| Formula | Symmetry | Case | Theory | Remark | Result | measured |
|---|---|---|---|---|---|---|
| monoclinic vanadium cobalt nickel silicide VCo₄Ni₃Si₄ | Pm | - | PW91 | - | density of states within about 0.4 eV of the Fermi level 0.812 states/eV per atom | - |
| cuprite-type Ag₂O | - | - | HSE06+D3(BJ)-ATM | - | computed smallest direct gap 1.290 eV | band gap 1.4 eV (direct, approximate) |
| NbSiAs | P4/nmm | (100) surface, 10.5 Å film | PBE | - | density of states within about 0.2 eV of the Fermi level 0.425 states/eV per atom | - |
| monoclinic BiSb₃Se₂Te₄ | Cm | (010) slab, 8.4 Å thick | PBEsol | - | electron affinity 4.14 eV | - |
| wurtzite AlP | P6₃mc | (112̄0) slab, 11.6 Å thick | HSE06@PBE | - | computed smallest direct gap 2.557 eV | bulk AlP (F-43m): smallest direct gap 3.62 eV (experimental value from Madelung's handbook) |
| 1T-PtSe₂ | P3̄m1 | nanosheet, layer count 4 | PBE | - | work function 4.77 eV | - |
| In2Ga2Sb3P | Fmm2 | - | PBEsol | - | mean distance from P to its 4 nearest neighbours 2.484 Å | - |
| monoclinic ZrHfGe₂O₈ | C2 | In on the Ge site (site 1 of 2), 1 of 4 replaced | TPSS | - | net spin moment of the cell 1 μB; largest spin moment on one atom 0.100 μB | - |
| cubic Li-Ag-Cd compound Li₂AgCd | F4̄3m | (100) slab, 4.6 Å thick | PBEsol | - | mean distance to the nearest neighbour 2.780 Å; distance between the film's outermost nuclei 3.221 Å; shortest distance between two atoms 2.746 Å | - |
| Sn3PbSeS3 | P4/mmm | - | r²SCAN | - | computed band gap 0.00 eV | - |
| VMoS2Se2 | P3m1 | As substituting for S (next to 3 Mo), 1 in 8 | PBE+D3(BJ) | - | lattice constant a 3.231 Å; lattice constant c 11.98 Å; mean distance from the doped site to its 3 nearest neighbours 2.526 Å; change in volume per atom -0.227 % | - |
| rock-salt ScSe | Fm-3m | (001) surface, 10.9 Å film | PBEsol | doubtful: it includes the strain energy of another functional's geometry | surface energy 0.51 J/m2 | - |
| cubic Ru-Rh-Ag-Al compound RuRhAgAl | F4̄3m | - | r²SCAN | - | lattice constant a 6.137 Å | - |
| calcite-type MgCO₃ | - | - | r²SCAN | - | lattice constant a 4.634 Å; lattice constant c 14.89 Å | a = 4.633, c = 15.016 Å (magnesite) |
| Au-In compound AuIn | - | slab cut parallel to the (110) plane, about 8 Å thick, with copper in place of the outermost gold | PBE | doubtful | density of states within about 0.2 eV of the Fermi level 0.385 states/eV per atom | - |
| tetragonal tin antimonide SnSb | I4̄m2 | (100) slab, 8.9 Å thick | MACE-MPA-0 (machine-learned potential) | - | surface energy 0.31 J/m2 | - |
| tetragonal GeSiO₄ | P4̄2₁m | Ga on the Ge site, 1 of 4 replaced | r²SCAN | - | computed widest gap near the Fermi level 4.030 eV; computed gap between filled and empty levels 0.000 eV | - |
| trigonal Au-Cu-Sn-Bi compound AuCuSnBi | P3m1 | (112̄0) slab, 4.4 Å thick | PET-MAD-S 1.6 (machine-learned potential) | - | surface energy 0.57 J/m2 | - |
| orthorhombic Ti-Ta-Co-Al compound TiTaCoAl₃ | Amm2 | (010) slab, 5.6 Å thick | PBEsol | - | magnetic moment 0.07 μB/atom | - |
| monoclinic Na-Li-Ga compound NaLiGa₈ | C2/m | neutral Li self-interstitial, 30-atom supercell, referenced to the pure elements | MACE-MPA-0 (machine-learned potential) | - | formation energy -0.30 eV | - |
| tetragonal Mo₂TaSbN₂ | P4mm | (110) slab, 8.7 Å thick | PBE | doubtful: it includes the strain energy of another functional's geometry | surface energy 0.75 J/m2 | - |
| tetradymite-type Bi₂Te₂Se | - | nanosheet, layer count 3 | r2SCAN+D3(BJ) | - | electron affinity 4.57 eV | - |
| monoclinic Pt₄SSe₄Te₃ | Pm | - | HSE06 | - | computed band gap 0.00 eV | - |
| Ta | - | slab cut parallel to the (001) plane, about 10 Å thick, with gold in place of the outermost tantalum | PBE | - | work function 4.97 eV | - |